SrAl2TiO6 in I-42m, #121 was studied in rigid-ion Morse (force field) (remark: doubtful: it relaxed to a cell whose proportions differ from the given one's by over 8%), where its volume equals 10.5 Å³/atom.
Fe3Co3Zn2C2 in P4mm, #99 was studied in SevenNet-l3i5 (machine-learned potential), where its bulk modulus equals 191 GPa.
orthorhombic CsPbBr3 in Pnma, #62 was studied in PBEsol, where its energy of formation equals -1.43 eV/atom.
Within PBEsol, PbHfO2S in P4/mmm, #123 is found to have a calculated smallest direct gap of 1.395 eV.
Cs2LiScCl6 in R-3m, #166 was studied in PBEsol, where its hole mass (harmonic mean over directions) equals 1.627 m_e.
ordered In1.5Ga0.5S3 in R3, #146 (biaxial ε∥ = +3%, (0001) plane) was studied in GW (G₀W₀@PBE), where its calculated band gap equals 0.54 eV.
ordered Sn0.5Si0.5PbO4 in Cmm2, #35 was studied in SevenNet-0+D3(BJ) (machine-learned potential), where its energy of formation equals -1.51 eV/atom.
In experiments on unstrained Li (R-3m), the volume is 21.06 Å³/atom (20 K, diffraction). 9R Li (uniaxial [0001] strain of -1%) was studied in PBEsol, where its volume equals 20.0 Å³/atom.